DFT results

Compound  Space group  System  Theory  Remark  Result  experiment
MnRh2Al3  No. 123  -  PBEsol  -  a-axis lattice constant 2.935 angstrom; lattice parameter c 8.964 angstrom; volumetric mass density 7.347 g/cm³; nearest-neighbor distance averaged over all atoms 2.550 angstrom; shortest interatomic distance 2.541 angstrom  -
PbSnSe2  No. 129  -  PBEsol  -  a-axis lattice constant 4.251 angstrom; lattice parameter c 12.07 angstrom  -
MgZnS2  Pna21  I substituting for S (site 2 of 2), 1 in 16  PBEsol  -  a-axis lattice constant 6.845 angstrom; unit-cell parameter b 7.915 angstrom; lattice parameter c 6.423 angstrom; avg. dopant–NN distance (4 neighbors) 2.851 angstrom; ΔV_atom/V_atom 4.232 %  -
Mg2Ag4Ga2OF13  No. 6  middle dopant pair  r2SCAN  -  a-axis lattice constant 7.566 angstrom; unit-cell parameter b 7.232 angstrom; lattice parameter c 10.13 angstrom; minimum distance between the two oxygen atoms 2.878 angstrom  -
MgSn3  No. 139  bismuth substitutional on tin (site 2 of 2), 1 in every 24 substituted  PBEsol  -  a-axis lattice constant 4.618 angstrom; lattice parameter c 9.439 angstrom; avg. dopant–NN distance (12 neighbors) 3.329 angstrom; ΔV_atom/V_atom 0.601 %  -
Rb3Mn2Br7  I4/mmm  -  HSE06  not the ground state  a-axis lattice constant 5.398 angstrom; lattice parameter c 27.70 angstrom; volumetric mass density 3.808 g/cm³; nearest-neighbor distance averaged over all atoms 2.900 angstrom; shortest interatomic distance 2.632 angstrom  -
Sr2Cu4ZnSi3  C222  -  r2SCAN  -  a-axis lattice constant 5.937 angstrom; unit-cell parameter b 5.945 angstrom; lattice parameter c 9.896 angstrom  -
YPdAs  No. 62  -  PBEsol  -  a-axis lattice constant 6.948 angstrom; unit-cell parameter b 4.096 angstrom; lattice parameter c 7.842 angstrom; volumetric mass density 8.043 g/cm³; nearest-neighbor distance averaged over all atoms 2.695 angstrom; average bond length from Pd to its 12 closest atoms 2.960 angstrom  -
gamma-TiCu  No. 129  iron substitutional on copper, 1 in every 16 substituted  PBEsol  -  a-axis lattice constant 3.065 angstrom; lattice parameter c 5.861 angstrom; avg. dopant–NN distance (9 neighbors) 2.569 angstrom; ΔV_atom/V_atom -0.409 %  -
AuCu2Mg  No. 22  -  r2SCAN  -  a-axis lattice constant 5.455 angstrom; unit-cell parameter b 5.462 angstrom; lattice parameter c 7.724 angstrom; volumetric mass density 10.05 g/cm³; nearest-neighbor distance averaged over all atoms 2.727 angstrom; average bond length from Mg to its 12 closest atoms 2.730 angstrom  -
Nb2VCN2  No. 156  fluorine substitutional on carbon (6-fold site), 1 in every 8 substituted  r2SCAN  -  a-axis lattice constant 2.949 angstrom; lattice parameter c 16.25 angstrom; avg. dopant–NN distance (6 neighbors) 2.306 angstrom; ΔV_atom/V_atom 0.393 %  -
Nb3W3Mo2  No. 166  -  r2SCAN  -  a-axis lattice constant 4.540 angstrom; lattice parameter c 22.23 angstrom  -
YBiO2I2  -  tellurium substitutional on iodine (next to 1 Bi, 4 I, 4 O and 4 Y) in a sheet, 1 in every 8 substituted  r2SCAN  -  a-axis lattice constant 3.950 angstrom; z_max − z_min of the atomic positions 6.232 angstrom; avg. dopant–NN distance (13 neighbors) 3.739 angstrom; per-atom area change ΔA/A0 -1.023 %  -
In2Al3BAs6  No. 8  germanium substitutional on indium (site 2 of 2), 1 in every 6 substituted  r2SCAN  -  a-axis lattice constant 13.34 angstrom; unit-cell parameter b 4.008 angstrom; lattice parameter c 11.34 angstrom; avg. dopant–NN distance (4 neighbors) 2.487 angstrom; ΔV_atom/V_atom -0.873 %  -
Sc2In3Ga3N8  No. 156  silicon substitutional on gallium (site 1 of 3), 1 in every 12 substituted  r2SCAN  -  a-axis lattice constant 3.395 angstrom; lattice parameter c 21.91 angstrom; avg. dopant–NN distance (4 neighbors) 1.833 angstrom; ΔV_atom/V_atom -0.218 %  -
Cu2Sb-type MnAlGe  -  -  PBEsol  -  a-axis lattice constant 3.847 angstrom; lattice parameter c 5.833 angstrom; volumetric mass density 5.944 g/cm³; nearest-neighbor distance averaged over all atoms 2.507 angstrom; shortest interatomic distance 2.503 angstrom  a = 3.914 Å, density = 5.65 g/cm³ (tetragonal)